Computed values

hexagonal triuranium octaoxide, (101̄0) surface plane, 11.7 Å film by HISS -> largest single-site spin moment (m_max) 0.854 Bohr magnetons
kagome-staircase nickel orthovanadate by rMS-RPBEl -> calculated largest gap near EF 1.365 eV, calculated gap between the highest occupied and lowest unoccupied levels 1.365 eV; vs lab value: band gap = 2.35 eV (Kagome staircase, commensurate antiferromagnetic state, single crystal, 1.6 K, optical absorption)
ZnCdSn2O6 (R32) by r2SCAN meta-GGA -> electron effective mass m* 0.19 mₑ
CsKH2Br4 (I422) by GGA-PBEsol -> mean electronic dielectric constant ε∞ 2.901, n∞ (orientational average) 1.703, birefringence Δn (ne − no) -0.175
HfPtSe3Te (Cm), sheet, 2 layers by HSE06+D3(BJ) -> calculated bandgap energy 0.25 eV
Al4TiO8 (C2/m), Pb substituting for Al (4-fold site), 1 in 12 by HSE06 hybrid DFT -> calculated largest gap near EF 1.934 eV, calculated gap between the highest occupied and lowest unoccupied levels 1.261 eV, total spin magnetic moment of the cell 1 Bohr magnetons, largest single-site spin moment (m_max) 0.163 Bohr magnetons
molybdenum (Im3̄m, #229), substitutional Ag, 1 in 32 by r2SCAN meta-GGA -> electronic density of states near the Fermi level (within about 0.4 eV) 0.617 states/eV per atom
Zr₃Ti₂TaN₆ (C2/m, #12), (010) surface plane, 14.0 Å film by HISS (remark: doubtful: it includes the strain energy of another functional's geometry) -> surface energy σ 2.65 J m⁻²
ReTe2, (001) film, about 13 Å thick, with Se for the outermost Te by r²SCAN+rVV10 -> electronic density of states near the Fermi level (within about 0.2 eV) 0.645 states/eV per atom
Hg₆ZnCdTe₈ (P1, #1) by PET-MAD-S 1.6+D3(BJ) (machine-learned potential) -> ΔHf -0.28 eV per atom
FeCo₂Al₈ (Immm, #71), (001) surface plane, 15.9 Å film by r2SCAN meta-GGA (remark: not the ground state) -> electronic density of states near the Fermi level (within about 0.2 eV) 0.284 states/eV per atom, DOS spin polarization near EF 27.05 %, largest single-site spin moment (m_max) 1.483 Bohr magnetons
Ta5Mo4Ni (P4/mmm) by GGA-PBEsol -> elastic stiffness constant C33 384.2 GPa, elastic stiffness constant C44 59.97 GPa, νH 0.352, polycrystalline longitudinal sound velocity 4.943 km s⁻¹, polycrystalline transverse sound velocity 2.364 km s⁻¹, Debye temperature from elastic constants 314.7 K
CaGe2O5 (P-1), As substituting for Ge (site 3 of 3), 1 in 8 by r2SCAN meta-GGA -> lattice parameter a 5.383 Å, b-axis lattice constant 5.578 Å, c-axis length 6.899 Å, ⟨dNN⟩ (dopant site, 4-fold coordination) 1.811 Å, change in cell volume per atom 0.068 %
Fe₃CoNi (R3m, #160), (112̄0) surface plane, 4.9 Å film by GGA-PBEsol (remark: not the ground state) -> electronic density of states near the Fermi level (within about 0.2 eV) 1.070 states/eV per atom, DOS spin polarization near EF -60.69 %, largest single-site spin moment (m_max) 2.928 Bohr magnetons
NaCu₂H₂Se₂O₁₀ (C2/m, #12) by PBEsol+SOC -> largest single-site spin moment (m_max) 0.275 Bohr magnetons, largest orbital moment magnitude on any atom 0.015 Bohr magnetons
ScHfAu4 (C2/m) by GGA-PBEsol -> electronic density of states near the Fermi level (within about 0.2 eV) 0.199 states/eV per atom